compound, symmetry, system, theory, result, measured
NaRb2TlCl6, #148, -, SG4, formation energy per atom -1.41 eV per atom, -
tellurium trioxide (TeO3), #167, ε_biax = -1% in the (0001) plane, LDA, theoretical band gap Eg 1.65 eV, "unstrained TeO3 (VF3-type rhombohedral (phase I, beta-TeO3), R-3c): band gap = 3.25 eV (powder)"
fluorite-type CoSi2, Fm-3m, +3% biaxial strain in the (110) plane, PBEsol, electron-phonon coupling strength λ 0.501; conduction-electron mean free path at room temperature 8.163 nm, -
SnGe4Pb7, #156, -, PET-OMat-S (machine-learned potential), formation energy per atom 0.20 eV per atom, -